Calculated properties

compound, symmetry, case, theory, remark, result, observed
Nb2Mn3Al, Cmmm, -, RPA@PBEsol, doubtful: it includes the strain energy of another functional's geometry, ΔHf -0.14 eV/atom, -
Sn6H12N3OP, R3m, -, r2SCAN+rVV10, -, ΔHf 0.18 eV/atom, -
SnPb4S2Te3, I4mm, -, PET-OMAD-S (machine-learned potential), -, lowest zone-centre optic mode frequency (negative when imaginary) -67.21 cm⁻¹, -
Ti3Mo4 intermetallic, I4/mmm, pressure: 10 GPa, GGA-PBEsol, -, electronic density of states near the Fermi level (within about 0.2 eV) 1.032 states/eV per atom, -
Hf3IrAu2Al3, P-62m, at 8 GPa, vdW-DF-C09, -, electronic density of states near the Fermi level (within about 0.2 eV) 0.478 states/eV per atom, -
nickel zinc arsenide NiZnAs, F-43m, -, PET-OMat-S (machine-learned potential), -, lowest zone-centre optic mode frequency (negative when imaginary) 156.0 cm⁻¹, -
LaAu4Ga3 intermetallic, P4/mmm, -, HISS, -, lowest zone-centre optic mode frequency (negative when imaginary) 32.23 cm⁻¹, -
Pd3TaTeSe7, Pm, on the lattice of Pt3TaTeSe7, rVV10, -, electronic density of states near the Fermi level (within about 0.4 eV) 0.469 states/eV per atom, -
SrPbCr2O8, I-4m2, on the lattice of SrCaCr2O8, LAK, -, calculated direct band gap 2.537 eV, -
TaPtCoZn intermetallic, F-43m, -, GGA-PBEsol, not the ground state; without LO-TO splitting, highest Γ-point phonon frequency 189 cm⁻¹, -
WV2S2Se4, P3m1, +3% shear strain between [11-20] and [1-100], PBEsol+DMFT, -, maximum PM-phase persistent d-shell moment 0.555 μB; maximum instantaneous local moment of a d shell 1.863 μB; quasiparticle mass enhancement 1.564, -
zirconium tungsten chromium carbide ZrWCrC, P-6m2, -, GGA-PBEsol, -, ΔHf 0.02 eV/atom, -
TaFe6Al intermetallic, P4/mmm, -, WC, doubtful: it includes the strain energy of another functional's geometry, ΔHf -0.12 eV/atom, -
copper indium germanide Cu9In2Ge, I4/mmm, "I4/mmm ordering, 67% unlike pairs", r2SCAN+SOC, doubtful: it includes the strain energy of another functional's geometry, ΔHf 0.04 eV/atom, -
CuBiSeTe, R-3m, -, LDA (VWN), -, calculated VBM–CBM gap 0.21 eV, -
magnesium ruthenium oxide Mg2Ru3O8, C2/m, -, OFR2, -, calculated VBM–CBM gap 0.00 eV, -
Mg3Zn3S4Te2, P3m1, -, BEEF-vdW, doubtful: the gap is so narrow that the bands may be inverted, electron band mass 0.17 m0, -
Sn2Si5C, P3m1, -, r²SCAN, -, lattice parameter along the a axis 3.854 Å; cell parameter along the c axis 12.98 Å; mass per unit volume 3.877 g/cm3; mean nearest-neighbour (NN) spacing 2.266 Å, -
scandium nickel chromium oxide ScNiCr2O6, R3, -, GGA-PBEsol, not the ground state, electronic density of states near the Fermi level (within about 0.2 eV) 0.566 states/eV per atom; spin polarization around the Fermi energy 99.96 %; maximum atom-resolved spin moment 2.514 μB, -
C4H10Se, P21, at 4 GPa, optB88-vdW, -, electron band mass 1.01 m0, -
CI3F3Si, C2/m, pressure: 4.5 GPa, rVV10, -, electron band mass 0.91 m0, -
Mo4S5Se2Te, P3m1, -, PBEsol+DMFT, -, calculated VBM–CBM gap 0.00 eV, -
FePd2Ni5 intermetallic, I4/mmm, pressure: 1.5 GPa, DFT-LDA, -, net magnetic moment μ 0.78 μ_B/atom, -
KMgBiI6, P312, -, HSE, -, lattice parameter along the a axis 7.744 Å; cell parameter along the c axis 7.847 Å; mass per unit volume 4.213 g/cm3; mean nearest-neighbour (NN) spacing 3.021 Å; minimum distance from Mg to its nearest neighbors 2.931 Å; longest Mg–X distance (X = first-shell neighbor) 2.931 Å, -
Ag2FeCuSb2O8, P-4, -, OFR2, -, net magnetic moment μ 0.36 μ_B/atom, -
Ni5Te8, C2/m, -, N12, -, electronic density of states near the Fermi level (within about 0.4 eV) 0.588 states/eV per atom, -
SO2, Aea2, -, evGW0@r2SCAN, -, calculated VBM–CBM gap 7.50 eV, -
Ti3WCu2 intermetallic, P4/mmm, -, HSE, -, calculated VBM–CBM gap 0.00 eV, -
zinc-blende GaN, -, -2.4% [110] uniaxial strain, GFN1-xTB (tight binding), -, atomic volume 12.8 Å³ per atom, unstrained GaN (P63mc): volume 11.52 Å³/atom (diffraction)
magnesium vanadium oxide MgVO3, Cmcm, +2.4% biaxial strain parallel to (100), r²SCAN, -, maximum atom-resolved spin moment 1.035 μB; strain energy Es 12.84 meV per atom; average in-plane stress (tensile positive) 6.291 GPa, -
cadmium hafnium fluoride CdHfF6, P4/mmm, "P4/mmm ordering, 33% unlike pairs", GGA-PBEsol, -, atomic volume 19.6 Å³ per atom, -
SO3, P2_1/c, "ε = +2% along [001], all other strain components zero", HSE06+BSE, -, binding energy Eb of the lowest-energy direct exciton 2.276 eV; lowest bright exciton energy 5.794 eV; n at 589 nm including e–h interaction 1.692, -